| Crystal | Space group | System | Method | Result | measured |
|---|---|---|---|---|---|
| C18H4Cl4Sb4S4 | No. 2 | - | r2SCAN+D3(BJ) | density 2.763 g cm⁻³; mean nearest-neighbour (NN) spacing 1.480 Å; lattice parameter a 7.660 Å; unit-cell parameter b 8.259 Å; unit-cell edge length c 10.42 Å; average nearest-neighbor distance at the 2-coordinate Sb site 2.145 Å | - |
| MoTi | No. 227 | - | r2SCAN | density 7.518 g cm⁻³; mean nearest-neighbour (NN) spacing 2.743 Å; lattice parameter a 6.334 Å; average nearest-neighbor distance at the 8-coordinate Ti site 2.743 Å | - |
| Zr3N4 | R-3m | - | r2SCAN | density 6.339 g cm⁻³; mean nearest-neighbour (NN) spacing 2.152 Å; lattice parameter a 3.435 Å; unit-cell edge length c 25.36 Å; shortest Zr nearest-neighbor distance 2.052 Å | Zr3N4 (cubic (c-Zr3N4), I-43d): density 7.15 g/cm³ |
| Al6NiCo3 | No. 38 | - | PBEsol | density 5.415 g cm⁻³; mean nearest-neighbour (NN) spacing 2.435 Å; lattice parameter a 4.169 Å; unit-cell parameter b 4.168 Å; unit-cell edge length c 14.02 Å; average nearest-neighbor distance at the 14-coordinate Co site 2.667 Å | - |
| MgZn4S3Se2 | Imm2 | - | HSE06 | density 4.121 g cm⁻³; mean nearest-neighbour (NN) spacing 2.394 Å; lattice parameter a 3.939 Å; unit-cell parameter b 3.950 Å; unit-cell edge length c 27.97 Å; average nearest-neighbor distance at the 4-coordinate Mg site 2.491 Å | - |
| VLaNO | No. 123 | - | HSE06 | density 6.164 g cm⁻³; mean nearest-neighbour (NN) spacing 2.353 Å; lattice parameter a 3.548 Å; unit-cell edge length c 4.705 Å; average nearest-neighbor distance at the 6-coordinate La site 2.457 Å | - |
| ScAl4LaO9 | No. 8 | - | PBEsol | density 4.537 g cm⁻³; mean nearest-neighbour (NN) spacing 1.887 Å; lattice parameter a 13.79 Å; unit-cell parameter b 3.011 Å; unit-cell edge length c 7.919 Å; β (conventional cell) 104.1 deg | - |
| NbW2S6 | Cm | - | r2SCAN+D3(BJ) | density 6.599 g cm⁻³; mean nearest-neighbour (NN) spacing 2.410 Å; lattice parameter a 12.24 Å; unit-cell parameter b 3.231 Å; unit-cell edge length c 9.613 Å; β (conventional cell) 120.2 deg | - |
| Mo2Y2O7 | No. 227 | biaxially strained by -1% in the (001) plane | r2SCAN | density 5.969 g cm⁻³; mean nearest-neighbour (NN) spacing 2.072 Å; minimum distance from O to its nearest neighbors 2.018 Å; longest center-to-vertex distance in the O coordination polyhedron 2.216 Å; out-of-plane strain normal to (001) 0.832 % | - |
| Ti5Te6Se2 | C2/m | - | PBEsol | density 6.243 g cm⁻³; mean nearest-neighbour (NN) spacing 2.623 Å; lattice parameter a 12.46 Å; unit-cell parameter b 7.608 Å; unit-cell edge length c 8.898 Å; β (conventional cell) 132.8 deg | - |
| InSiO | R-3m | - | PBEsol | density 5.516 g cm⁻³; mean nearest-neighbour (NN) spacing 2.246 Å; lattice parameter a 3.715 Å; unit-cell edge length c 24.01 Å; average nearest-neighbor distance at the 4-coordinate In site 2.218 Å | - |
| Ni9Pt2Ge | No. 139 | I4/mmm atomic arrangement with 56% mixed pairs | r2SCAN | density 11.78 g cm⁻³; mean nearest-neighbour (NN) spacing 2.520 Å; lattice parameter a 5.098 Å; unit-cell edge length c 21.50 Å | - |
| CuSbF6 | No. 148 | - | r2SCAN+D3(BJ) | density 4.584 g cm⁻³; mean nearest-neighbour (NN) spacing 1.960 Å; lattice parameter a 5.116 Å; unit-cell edge length c 14.35 Å; shortest Cu nearest-neighbor distance 2.103 Å | a = 5.304, c = 14.53 Å (single crystal, single-crystal XRD) |
| ReVSn2S8 | No. 44 | - | rVV10 | density 4.955 g cm⁻³; mean nearest-neighbour (NN) spacing 2.518 Å; lattice parameter a 3.420 Å; unit-cell parameter b 24.14 Å; unit-cell edge length c 5.935 Å; average nearest-neighbor distance at the 6-coordinate Sn site 2.582 Å | - |
| MnRuSr2O6 | No. 124 | - | r2SCAN | density 6.065 g cm⁻³; mean nearest-neighbour (NN) spacing 2.063 Å; lattice parameter a 5.453 Å; unit-cell edge length c 7.868 Å | - |
| In2AlGaP2As2 | Ima2 | - | HSE06 | density 4.616 g cm⁻³; mean nearest-neighbour (NN) spacing 2.450 Å; lattice parameter a 8.179 Å; unit-cell parameter b 8.185 Å; unit-cell edge length c 11.57 Å | - |
| Al2PtCo | No. 146 | - | PBEsol | density 9.709 g cm⁻³; mean nearest-neighbour (NN) spacing 2.427 Å; lattice parameter a 6.688 Å; unit-cell edge length c 16.32 Å | - |
| Pd2C | No. 140 | - | PBEsol | density 10.65 g cm⁻³; mean nearest-neighbour (NN) spacing 2.291 Å; lattice parameter a 5.237 Å; unit-cell edge length c 5.112 Å; average nearest-neighbor distance at the 10-coordinate C site 2.344 Å | - |
| CoPd4Ni2Au | P4mm | - | PBEsol | density 12.35 g cm⁻³; mean nearest-neighbour (NN) spacing 2.594 Å; lattice parameter a 2.708 Å; unit-cell edge length c 14.65 Å; average nearest-neighbor distance at the 12-coordinate Au site 2.807 Å | - |
| Na2SiS3 | No. 12 | - | HSE06 | density 2.064 g cm⁻³; mean nearest-neighbour (NN) spacing 2.355 Å; lattice parameter a 12.34 Å; unit-cell parameter b 6.405 Å; unit-cell edge length c 8.549 Å; β (conventional cell) 125.8 deg | - |
| ordered Ta0.4Nb0.6 | No. 139 | - | r2SCAN | density 11.79 g cm⁻³; mean nearest-neighbour (NN) spacing 2.856 Å; lattice parameter a 3.307 Å; unit-cell edge length c 16.50 Å; mean radius of the first coordination shell around the niobium site 3.008 Å | - |
| ordered Zr0.5Ti0.5S1.75Se0.25 | No. 8 | - | r2SCAN | density 3.627 g cm⁻³; mean nearest-neighbour (NN) spacing 2.441 Å; lattice parameter a 12.31 Å; unit-cell parameter b 7.438 Å; unit-cell edge length c 7.035 Å; β (conventional cell) 124.2 deg | - |
| La2S2Te | No. 71 | - | HSE06 | density 4.335 g cm⁻³; mean nearest-neighbour (NN) spacing 2.941 Å; lattice parameter a 4.502 Å; unit-cell parameter b 5.503 Å; unit-cell edge length c 14.52 Å; average nearest-neighbor distance at the 6-coordinate La site 2.994 Å | - |
| Mn3Nb2Ta | No. 139 | I4/mmm atomic arrangement with 56% mixed pairs | r2SCAN | density 10.38 g cm⁻³; mean nearest-neighbour (NN) spacing 2.638 Å; lattice parameter a 4.312 Å; unit-cell edge length c 18.30 Å | - |